First-principles data

Experiment gives unstrained C (Fd-3m) a volume of 5.67 Å³/atom (293 K, diffraction). PBE gives C (Fd-3m) (+0.5% biaxial strain in the (001) plane) a mean atomic volume of 5.8 Å³ per atom.